Calculated properties

At the GGA-PBEsol level, InAlN2 (No. 156) shows a shear modulus (Hill average) of 72.64 GPa, a Young's modulus (Hill average) of 189.6 GPa, an elastic constant C11 of 262.2 GPa, an elastic constant C12 of 110.5 GPa and an elastic constant C13 of 101.7 GPa.
At the GGA-PBEsol level, InGa2B2N5 (I-4m2) (remark: without LO-TO splitting) shows a highest zone-center phonon of 976 cm⁻¹.
At the GGA-PBEsol level, AsGaS2Te (Imm2) shows a volume of 26 Å³ per atom.
At the r²SCAN level, Sn3Si7 (No. 160) (ε_biax = -2.4% in the (0001) plane) shows a volume of 23 Å³ per atom.
At the optB88-vdW level, α-PbO shows a computed smallest direct gap of 2.081 eV. Experimentally, it has a smallest direct gap of 2.84 eV (300 K, optical absorption).
At the rVV10 level, BaSnBr4 (P4/nmm) shows a volume of 33 Å³ per atom.
According to GGA-PBEsol, Ru3Co6Ag5 (No. 156) has a formation energy of 0.3 eV per atom.
At the GGA-PBE level, hexagonal WC (P-6m2) (at 10 GPa) shows a density of states within about 0.2 eV of the Fermi level of 0.141 states/eV per atom.
At the r²SCAN+rVV10 level, Fe2TeO6 (P42/mnm) (no spin) (remark: doubtful: it includes the strain energy of another functional's geometry) shows an energy relative to the ferromagnetic start of 246.4 meV per Fe atom.
At the GGA-PBEsol level, SnO2 (No. 15) shows a mean distance from the Sn site to its 4 nearest neighbours of 1.998 Å.
At the LDA level, Ga2TeSe (No. 160) shows a formation energy of -0.4 eV per atom.
According to GGA-PBE, Mo2CuAl5 (No. 123) has a volume of 15 Å³ per atom.
According to GGA-PBE, W has a bulk modulus of 305 GPa. When it is measured, the bulk modulus is 300 GPa (single crystal, from elastic constants).
According to SevenNet-l3i5 (machine-learned potential), Ba3Mn2O8 (No. 166) (uniaxial [0001] strain of +1.5%, laterally clamped) has an energy relative to the unstrained cell of 1.338 meV/atom and a uniaxial stress, positive in tension of 1.727 GPa.
According to LDA, PbZnSSe (No. 25) (remark: doubtful: the gap is so narrow that the bands may be inverted) has an electron effective mass of 0.32 electron masses.
According to GGA-PBEsol, NiAg2Cu4 (I4mm) (at 4 GPa) has a density of states within about 0.2 eV of the Fermi level of 0.349 states/eV per atom.
According to PET-OMAD-S (machine-learned potential), Cu6ZnGe (No. 187) has a volume of 12 Å³ per atom.
At the SevenNet-l3i5 (machine-learned potential) level, LiScF4 (No. 166) shows a shear modulus (Hill average) of 29.08 GPa, a Young's modulus (Hill average) of 75.39 GPa, an elastic constant C11 of 138.5 GPa, an elastic constant C12 of 51.00 GPa, an elastic constant C13 of 32.73 GPa and an elastic constant C33 of 76.19 GPa.
According to SevenNet-0+D3(BJ) (machine-learned potential), Sn2PtS5Se (Cm) (+3% biaxial strain in the (100) plane, other dimensions held) has an energy relative to the unstrained cell of 9.028 meV/atom and a mean in-plane stress, positive in tension of 2.045 GPa.
At the GGA-PBE level, CuMnSb (No. 119) (ε_biax = +1% in the (001) plane) shows a volume of 19 Å³ per atom.
At the r²SCAN+rVV10 level, 1T-HfSe2 (ε_biax = -2% in the (0001) plane) shows an energy relative to the unstrained cell of 10.10 meV/atom and a mean in-plane stress, positive in tension of -3.236 GPa.
According to LDA, Mo4SeTe7 (No. 156) (uniaxial [1-100] strain of +1%, laterally clamped) (remark: doubtful: the gap is so narrow that the bands may be inverted) has a hole mass (harmonic mean over directions) of 1.152 m_e.
According to CHGNet 0.3.0 (machine-learned potential), NbAs (No. 109) (ε_biax = -1.2% in the (001) plane) (remark: without LO-TO splitting) has a highest zone-center phonon of 178 cm⁻¹. As measured, unstrained NbAs (non-centrosymmetric body-centred tetragonal (NbAs type), I41md) has a highest zone-centre phonon of 268.2 cm⁻¹ (single crystal, 300 K, polarized micro-Raman).
At the revTPSS level, CuAu-type MgIn shows a computed band gap of 0.0 eV.